Computed values

N-phase NaNbO₃ | HSE | computed E_gap 4.30 eV [experiment: NaNbO3 (Pbcm): optical gap 3.5 eV (at an unstated temperature, by electron energy-loss spectroscopy, on a polycrystal)]
NiSb2O4 (space group P42/mbc), (110) surface | r2SCAN+U | ionisation energy 6.21 eV
orthorhombic YF3 (space group Pnma) | a photovoltaic cell's simulation (drift-diffusion, with HSE06's gap and AMSET on r2SCAN's bands) | laser power converter efficiency at a wavelength of 638 nm 0.00 %
Mn₂Fe₇(011̄1) surface (space group P3̄m1) | r²SCAN | work function Φ 3.78 eV
Fe9ZnGe2 (space group I4/mmm) | r²SCAN | magnetization M 1.91 μB/atom
ZrMnSi (space group Pnma) | r²SCAN | magnetization M 0.00 μB/atom
OsAl₂ (space group I4/mmm) | r²SCAN | formation energy from the elements -0.64 eV/atom
MgCr2Se4 (space group Fd-3m) | r2SCAN+rVV10 | compression modulus 74 GPa
NaAu4F5 (space group I4/m), (301) surface | r2SCAN+rVV10 (remark: perhaps lowered by a distortion) | surface energy γ 0.41 J/m²
Ti₂SnO₆(100) surface (space group P4₂/mnm) | r2SCAN+U+rVV10 | surface energy γ 1.33 J/m²
Ca₃LaH₈ (space group Pm3̄m) | r²SCAN | formation energy from the elements -0.66 eV/atom
La₃FeO₆ (space group Cmc2₁) | derived from the RPA on the spins' coupling (on r2SCAN+U's orbitals) (remark: too small to rank the orders) | EFM − E_AFM for the lowest antiparallel configuration (RPA) 0.0 meV per magnetic atom
zinc-blende CdSe (space group F4̄3m) | r2SCAN+rVV10, under hydrostatic pressure | bulk modulus under hydrostatic pressure 54 GPa
D023 MnPd3 (space group I4/mmm) | r²SCAN | density 10.44 g/cc | decomposition energy ΔEd (compound minus competing phases) -4 meV/atom | crystal binding energy relative to isolated atoms 4.24 eV/atom | density of states at the Fermi energy 0.77 per eV per atom
Ag₂GaAlSe₄(110) surface (space group I4̄) | r²SCAN | surface energy γ 0.60 J/m²
TaNbO₄(100) surface (space group C2/m) | r²SCAN | surface energy γ 1.24 J/m²
Ag₃MoSe₄ (space group P4̄3m), double counting: fixed, kelvin: 600 | PBEsol+DMFT at 600 K with a fixed double counting | magnetic-ion contribution to the states at the poorer edge of the DMFT gap (0 if there is no gap or a wide band sets it) 0.00 %
Cd₈Te₇S (space group F4̄3m) | r2SCAN+rVV10 | atomic volume 33.3 A^3/atom
BaZnCoF₇ (space group P2₁/c) | r2SCAN+U | magnetization M 0.00 μB/atom
Mn₄C (space group Pm3̄m) | r²SCAN | maximum local magnetic moment 4.33 Bohr magnetons | magnetic polarization J 1.00 T | spin polarization ratio at the Fermi energy (absolute value) 22 % | energy by which FM order is favored over the best competing order -228 meV per magnetic atom
MgCN2 (space group R-3m) | an optimally tuned hybrid | computed E_gap 6.52 eV
BaMn₂As₂ (space group I4/mmm) | r²SCAN | maximum local magnetic moment 3.94 Bohr magnetons | magnetic polarization J 0.00 T | energy by which FM order is favored over the best competing order -441 meV per magnetic atom [experiment: ordered moment 3.9 μB (ThCr2Si2 type, for Mn)]
Co₃Zn₂Ge₂ (space group R3̄m) | r²SCAN | atomic volume 12.6 A^3/atom
LiSiB (space group F-43m) | r²SCAN | atomic volume 10.4 A^3/atom